With rev-vdW-DF2, we obtain for TaMoSe3Te (space group P3m1) ([1-100] axis strained by -1.5%, remaining dimensions unchanged) a D(E) averaged from about 0.2 eV below to about 0.2 eV above E_F of 0.650 states/eV per atom, an energy relative to the unstrained structure of 2.482 meV atom⁻¹ and a σ (uniaxial, tension positive) of -1.951 GPa.

With GGA-PBE, we obtain for ordered Mg0.5Zn0.5S0.5Se0.25Te0.25 (space group P1) (-2% (001) biaxial strain) a maximum first-shell Zn–neighbour separation r_max of 2.622 Å and a strain perpendicular to the (001) plane of 1.984 %.

Calculations on Hf3CN2 (space group P-3m1) with GGA-PBEsol yield an average volume per atom of 11.6 A^3/atom.

Measurements on SiO2 (P41212) at ambient pressure find a volume of 14.11 Å³/atom (10 K, diffraction). Calculations on SiO2 (space group P41212) (at 4 GPa) with rSCAN yield an average volume per atom of 12.0 A^3/atom.

With GGA-PBE, we obtain for HoFe4P2 (space group P4_2/mnm) an average volume per atom of 12.6 A^3/atom.

Calculations on a sheet of WTeSe with HSE03 yield a calculated band gap of 1.77 eV.

With PET-MAD-S 1.6 (machine-learned potential), we obtain for La3Pt3As4 (space group I-43d) a Hill shear modulus of 38.43 GPa, a Young's modulus E in the Hill approximation of 101.2 GPa, an elastic stiffness coefficient c11 of 143.6 GPa, an elastic stiffness coefficient c12 of 66.04 GPa, an elastic stiffness coefficient c44 of 38.22 GPa and an isotropic Poisson ratio (VRH) of 0.316.

Calculations on Sn2C (space group P3m1) with GGA-PBEsol yield a formation energy of 0.60 eV per atom.

Calculations on CaHfO2F2 (space group R3m) (using the CaTiO2F2 cell parameters) with GGA-PBEsol yield an average nearest-neighbour interatomic distance of 2.103 Å and a mean first-shell distance ⟨R⟩ for the Hf site of 1.935 Å.

Calculations on Ca3In2As4 (space group Pnnm) (-3% (010) biaxial strain) with HSEsol yield a calculated minimum direct band gap of 0.930 eV.

With GGA-PBE, we obtain for Mg7ZnO8 (space group P2/m) (-1.5% biaxial strain in the (010) plane) (remark: without LO-TO splitting) a top zone-centre optical mode of 660 cm⁻¹.

Calculations on TiTaN2 (space group P4/mmm) ((001)-plane biaxial strain: +3%, cell clamped out of plane) with AM05 yield a D(E) averaged from about 0.2 eV below to about 0.2 eV above E_F of 0.468 states/eV per atom, an energy relative to the unstrained structure of 41.64 meV atom⁻¹ and a mean in-plane stress σ_∥ (positive = tensile) of 21.17 GPa.

Calculations on a sheet of Bi2Se2Te (-1% biaxial strain in its plane) with HSE06@PBE yield a calculated band gap of 1.68 eV.

Calculations on orthorhombic MnNiGe (space group Pnma) (+1.2% uniaxial strain along [010]) with GGA-PBE (remark: doubtful) yield an average transverse strain of -0.489 %.

With PET-OMAD-S+D3(BJ) (machine-learned potential), we obtain for Cd6SSe5 (space group Cm) a formation energy of -0.51 eV per atom.

When unstrained TiMn2 (P63/mmc) is measured, the volume is 13.27 Å³/atom (diffraction). Calculations on TiMn2 (space group P6_3/mmc) (-1.5% (0001) biaxial strain) with GGA-PBEsol yield an average volume per atom of 12.0 A^3/atom.